DFT-HSE06 run on Heusler YPd2Sn finished: volume = 19.2 Å³/atom; vs expt.: volume 18.96 Å³/atom (diffraction)
DFT-PBEsol run on CaHOF [R3m], +0.8% biaxial strain in the (0001) plane finished: volume = 13.5 Å³/atom
PET-OMAD-S (machine-learned potential) run on Ti4TaV3Mn2 [No. 38] finished: volume = 14.0 Å³/atom
DFT-PBEsol run on MgHgS2 [No. 166], ε_biax = -0.5% in the (0001) plane finished: volume = 23.7 Å³/atom
DFT-r2SCAN run on Pt3Mg [Pm-3m] finished: volume = 15.2 Å³/atom; vs expt.: Pt3Mg (P4/mmm): volume 14.00 Å³/atom (diffraction)
DFT-PBEsol run on PbSnSSe [No. 10] finished: volume = 26.0 Å³/atom
rVV10 run on monoclinic As2Se3 [No. 14], under uniaxial strain of -3% in the [001] direction finished: volume = 26.6 Å³/atom; vs expt.: unstrained As2Se3 (P21/c): volume 25.62 Å³/atom (diffraction)
Stillinger-Weber (force field) run on Hg2Zn2SeTe3 [No. 115] finished: volume = 29.4 Å³/atom
PBEsol+D3(BJ) run on ZnCdSn3O8 [No. 8] finished: volume = 13.0 Å³/atom
SevenNet-0 (machine-learned potential) run on Zn3AlO4 [No. 121] finished: volume = 12.6 Å³/atom
DFT-PBEsol run on BaBi2O6 [No. 162] finished: volume = 17.3 Å³/atom
DFT-r2SCAN run on Sr4SnTe5 [No. 139] finished: volume = 36.8 Å³/atom
PET-MAD-S 1.6 (machine-learned potential) run on Fr2RbBiH6 [Fm-3m] finished: volume = 24.2 Å³/atom
PET-OMat-S+D3(BJ) (machine-learned potential) run on Sr2CrNbO6 [No. 12] (remark: not the ground state) finished: volume = 12.5 Å³/atom
DFT-HSE06 run on Ba4SbI5 [No. 12] finished: volume = 52.4 Å³/atom
DFT-PBEsol run on Zr2AuZn [Cmmm] finished: volume = 18.5 Å³/atom